Calculations on wurtzite InP (space group P63mc) (-1% biaxial strain in the (0001) plane) with Vashishta (force field) (remark: without LO-TO splitting) yield a top zone-centre optical mode of 362 cm⁻¹. When InP (F-43m) is measured, the highest zone-centre phonon is 304 cm⁻¹ (at room temperature, by Raman scattering, on a single crystal). Calculations on VGe₂Sb (space group P3m1, trigonal) with r²SCAN+D3(BJ) yield a V/N of 22.5 A^3/atom.